First-principles data

DFT-LDA predicts that K2CaMgP2 [P-4m2] has a calculated energy band gap of 1.39 eV.
HSE06 hybrid DFT predicts that Ta4GaInC2 [P-6m2] (on the lattice of Ta4GaAlC2) has a calculated energy band gap of 0.00 eV.
TASK predicts that Sc2Se [P63mc] has a calculated energy band gap of 0.00 eV.
r2SCAN0 gives α-copper indium diselenide (ε_[110] = -0.8%, uniaxial) a calculated energy band gap of 1.60 eV. As measured, unstrained CuInSe2 (chalcopyrite, I-42d) has a band gap of 1.0 eV (298 K).
HISS+SOC gives AgHg2InSeS3 [Cm] a calculated energy band gap of 1.06 eV.
DFT (PBEsol) predicts that ScBiO3 [R-3] (at a pressure of 2 GPa) has a calculated energy band gap of 2.18 eV.
r2SCAN meta-GGA predicts that Pt2CuGa [I4/mmm] has a calculated energy band gap of 0.00 eV.
r2SCAN meta-GGA predicts that Cd3Cu [Pmm2] has a calculated energy band gap of 0.00 eV.
HSE06 hybrid DFT gives Be2CdZn2S5 [R3m] (at a pressure of 16 GPa) a calculated energy band gap of 2.87 eV.
DFT (PBEsol) gives TiVGe [I4/mmm] (ε_[100] = -0.5%, uniaxial) a calculated energy band gap of 0.00 eV.
optB88-vdW gives SnSi3 [Imm2] (+1.6% uniaxial strain along [001]) a calculated energy band gap of 0.25 eV.
HSE06 hybrid DFT gives lithium hexafluoroniobate (LiNbF6) [Fm-3m] a calculated energy band gap of 7.54 eV.
r2SCAN+rVV10 gives Ti4SSe7 [P3m1] a calculated energy band gap of 0.00 eV.
HSE06 hybrid DFT predicts that NiAu5 [Cmmm] has a calculated energy band gap of 0.00 eV.
HSE06 hybrid DFT predicts that CoPdAs [F-43m] has a calculated energy band gap of 0.00 eV.
AM05 predicts that InBiTa2O8 [P-1] ((001) in-plane biaxial strain of -0.8%) has a calculated energy band gap of 3.17 eV.
TASK predicts that HgCd3SeTe3 [P3m1] has a calculated energy band gap of 0.96 eV.
HSE06 hybrid DFT gives Mg5ZnO6 [P-3m1] a calculated energy band gap of 5.37 eV.
HSE06 hybrid DFT gives Cs4Na2Li2TeSe3 [Fmm2] (at a pressure of 4.5 GPa) a calculated energy band gap of 3.10 eV.
HISS gives TiZrSeTe3 [P3m1] a calculated energy band gap of 0.37 eV.
SCAN predicts that Sn4SSeTe2 [R-3m] (at 1.5 GPa) has a calculated energy band gap of 0.00 eV.
B1WC gives Sr3CaBr8 [I4/mmm] (ε_[001] = -1.5%, uniaxial) a calculated energy band gap of 5.05 eV.
HSE06 hybrid DFT predicts that Sc3SnTe2 [Immm] has a calculated energy band gap of 0.00 eV.
PBEsol+DMFT predicts that TiMo2Pt [P42/mmc] has a calculated energy band gap of 0.00 eV.
DSH gives CsRbPb2Cl6 [Pmn21] (in the CsRbPb2Br6 lattice) a calculated energy band gap of 5.62 eV.
revM11 gives magnesium pyrovanadate (Mg2V2O7) [C2/m] a calculated energy band gap of 9.62 eV.
DFT-LDA predicts that Mg4CuAl [I422] has a calculated energy band gap of 0.00 eV.
r2SCAN meta-GGA predicts that VGeO4 [I-4] has a calculated energy band gap of 0.63 eV.
MGGAC gives Ti2FeIr2CuGa2 [P-4m2] a calculated energy band gap of 0.00 eV.
r2SCAN meta-GGA gives K2ZrTeO6 [Fm-3m] a calculated energy band gap of 3.06 eV.
vdW-DF2 predicts that delafossite PdCoO2 ((0001) in-plane biaxial strain of +1.2%) has a calculated energy band gap of 0.00 eV. Measurements on unstrained PdCoO2 (delafossite, R-3m) find a band gap of 0 eV (metallic, no gap).
DFT-LDA predicts that ScInN2 [Pmmn] has a calculated energy band gap of 1.63 eV.